DFT results

| compound | symmetry | system | method | remark | volume [Å³ per atom] | experiment |
|---|---|---|---|---|---|---|
| Ti3Cu | Fm-3m | - | LAK | doubtful: the cells may be in different spin or electronic states, so their differences needn't come from the stated change | 17.0 | Ti3Cu (P4/mmm): volume = 15.53 Å³/atom (diffraction) |
| BaCu₄O₆Pb | C2/m, monoclinic | - | HSEsol | - | 13.9 | - |
| SnTe₆Ti₂ | P3̄1m, trigonal | - | LDA | - | 27.0 | - |
| B8 magnesium telluride | - | - | r²SCAN+D3(BJ)-ATM | - | 25.9 | MgTe (P63mc): volume = 33.00 Å³/atom (diffraction) |
| Ge₂S₃SeSn₂ | Cm, monoclinic | (001) plane strained biaxially by +1% | r²SCAN | doubtful: it relaxed to a cell whose proportions differ from the given one's by over 8% | 24.6 | - |
| MoRu₅ | P6̄2m, hexagonal | - | PBEsol | - | 13.6 | - |
| Ag₃Pd₅ | Cmmm, orthorhombic | -0.8% uniaxial strain parallel to [010] | r²SCAN | - | 15.7 | - |
| TiNbSi | I4mm | - | r²SCAN | - | 15.9 | - |